Calculated properties

fcc cobalt, Sn on a lattice site, 1 in 27
functional: r²SCAN
N(E) within ~0.4 eV of EF: 0.748 states/eV per atom
spin polarisation in the vicinity of the Fermi level: -67.46 %
maximum atom-resolved spin moment: 1.986 μ_B

Sc₄Ir₇Si₆ (scandium iridium silicide) [#229], neutral He at an interstitial site, 34-atom cell
functional: GGA-PBEsol
N(E) within ~0.4 eV of EF: 0.409 states/eV per atom

Ta₅Ge₃ (tantalum germanide) [#69], neutral Ta-site vacancy (11-fold site), 32-atom cell
functional: GGA-PBE
remark: doubtful: the average over energy may be far from the value at the Fermi level itself, and can even change the other way
N(E) within ~0.4 eV of EF: 0.371 states/eV per atom

intermetallic RuCuAl₂ [#65], neutral Al-on-Ru antisite defect (next to 8 Al, 3 Cu and 3 Ru), 32-atom cell
functional: MS2
N(E) within ~0.4 eV of EF: 0.290 states/eV per atom

TiNbN2 [I41/amd], neutral Nb-on-Ti antisite, 32-atom cell
functional: GGA-PBEsol
N(E) within ~0.4 eV of EF: 0.452 states/eV per atom

TaW₂Si₆ (tantalum tungsten silicide) [#12], neutral W-site vacancy, 27-atom cell
functional: rev-vdW-DF2
N(E) within ~0.4 eV of EF: 0.260 states/eV per atom

intermetallic WMoAl₁₀ [#149], Zn incorporated on the Al sublattice (site 2 of 5), 1 in 30
functional: GGA-PBEsol
N(E) within ~0.4 eV of EF: 0.208 states/eV per atom

SnMgTiTe₄ (tin magnesium titanium telluride), neutral Sn-on-Mg antisite defect in a sheet, 28-atom cell
functional: WC
N(E) within ~0.4 eV of EF: 0.544 states/eV per atom
spin polarisation in the vicinity of the Fermi level: 39.26 %
total magnetization of the cell: 1.956 μ_B
maximum atom-resolved spin moment: 0.529 μ_B

Sn₂S₂SeTe [#156], Bi incorporated on the Sn sublattice (next to 3 Se and 3 Te), under -0.75% of biaxial strain in the (0001) plane (on the ordered crystal's own axes), 25% Bi
functional: PBEsol+D3(BJ)
N(E) within ~0.4 eV of EF: 0.310 states/eV per atom

A15 V₃Co
functional: PW91
N(E) within ~0.4 eV of EF: 1.017 states/eV per atom

ZrTiC2 [R-3m], neutral Ti-on-Zr antisite, 28-atom cell
functional: GGA-PBE
N(E) within ~0.4 eV of EF: 0.172 states/eV per atom

NbWTe₄ (niobium tungsten telluride) [#8]
functional: LDA
N(E) within ~0.4 eV of EF: 0.468 states/eV per atom

HfNb5N6 [P-6m2]
functional: GGA-PBE
N(E) within ~0.4 eV of EF: 0.248 states/eV per atom

CoNiSi4 [P4/mmm], under -1% of biaxial strain in the (001) plane
functional: GGA-PBEsol
N(E) within ~0.4 eV of EF: 0.182 states/eV per atom

alpha-tin [#227], Ga on a lattice site, 1 in 32
functional: GGA-PBEsol
N(E) within ~0.4 eV of EF: 0.112 states/eV per atom

L12 Ni3Fe [Pm-3m]
functional: GGA-PBE
remark: doubtful
N(E) within ~0.4 eV of EF: 0.876 states/eV per atom

CaMnSi (calcium manganese silicide) [#129]
functional: GGA-PBEsol
N(E) within ~0.4 eV of EF: 0.710 states/eV per atom
spin polarisation in the vicinity of the Fermi level: -19.54 %
maximum atom-resolved spin moment: 2.153 μ_B
observed: ordered moment 3.3 μB (for Mn, roughly, by neutron diffraction)

ThCr2Si2-type BaRh₂As₂ [#139], Pb incorporated on the As sublattice, 1 in 10
functional: r²SCAN
N(E) within ~0.4 eV of EF: 0.636 states/eV per atom

Co₂NiPtSi₈ (cobalt nickel platinum silicide) [#139]
functional: GGA-PBE
remark: doubtful
N(E) within ~0.4 eV of EF: 0.229 states/eV per atom

SnGe3 [P63mc], neutral Sn interstitial, 32-atom cell
functional: revPBE
N(E) within ~0.4 eV of EF: 0.202 states/eV per atom

Si₁₂C₁₀SnGe [#38]
functional: r²SCAN
N(E) within ~0.4 eV of EF: 0.061 states/eV per atom
mixing enthalpy with respect to Pmm2 Si₆C₅Ge and Pmm2 Si₆C₅Sn: 2.562 meV/atom

Co₃PtGeSi₃ [#146], neutral Co-on-Pt antisite defect, 32-atom cell
functional: r²SCAN
N(E) within ~0.4 eV of EF: 0.344 states/eV per atom

Cu2Sb [P4/nmm], neutral Cu vacancy (12-fold site), 24-atom cell
functional: GGA-PBEsol
N(E) within ~0.4 eV of EF: 0.327 states/eV per atom

NbMoSe₃Te [#156]
functional: PBE+D3(BJ)
N(E) within ~0.4 eV of EF: 0.474 states/eV per atom